DFT results

AsMgPSi (C2), ordered variant in C2 / GW (G0W0@r²SCAN) / theoretical band gap E$_g$: 1.9 eV
AlB$_2$ (P6/mmm) / WC / theoretical band gap E$_g$: 0.0 eV
1T-NbSe2 (P-3m1) / HSE06+D3(BJ) / theoretical band gap E$_g$: 0.0 eV [expt.: NbSe2 (P63/mmc): band gap = 0 eV (a metal, no gap)]
Ca$_2$CoCuN$_2$ (Pmmm) / DFT-HSE06 / theoretical band gap E$_g$: 1.4 eV